Calculated properties

[PET-OMAD-S (machine-learned potential)] rock-salt NaBr (Fm-3m, No. 225), at 4 GPa (remark: without LO-TO splitting): ω_max(Γ) = 185 cm-1; vs experiment: NaBr (Fm-3m): highest zone-centre phonon = 135 cm⁻¹ (film, far-infrared transmission)
[PBEsol] cubic Na3SbSe4, +1% biaxial strain in the (001) plane (remark: without LO-TO splitting): ω_max(Γ) = 247 cm-1
[PBE] LiI (Fm-3m), -2% uniaxial strain along [001] (remark: without LO-TO splitting): ω_max(Γ) = 154 cm-1; vs experiment: LiI (Fm-3m): highest zone-centre phonon = 144 cm⁻¹ (film, far-infrared transmission)
[r2SCAN] fluorite-type CoSi2 (Fm-3m, No. 225) (remark: without LO-TO splitting): ω_max(Γ) = 348 cm-1
[PBEsol] InN, at 3 GPa (remark: without LO-TO splitting): ω_max(Γ) = 577 cm-1; vs experiment: InN (F-43m): highest zone-centre phonon = 457 cm⁻¹ (film, Raman scattering)
[PET-OMAD-S (machine-learned potential)] L12 InAg3, at 2.5 GPa (remark: without LO-TO splitting): ω_max(Γ) = 167 cm-1
[PBEsol] cubic ZnS, +1% uniaxial strain along [111] (remark: without LO-TO splitting): ω_max(Γ) = 279 cm-1; vs experiment: unstrained ZnS (F-43m): highest zone-centre phonon = 277.5 cm⁻¹ (16 K, Raman scattering)
[PBEsol] AuHf2 (I4/mmm, No. 139) (remark: without LO-TO splitting): ω_max(Γ) = 168 cm-1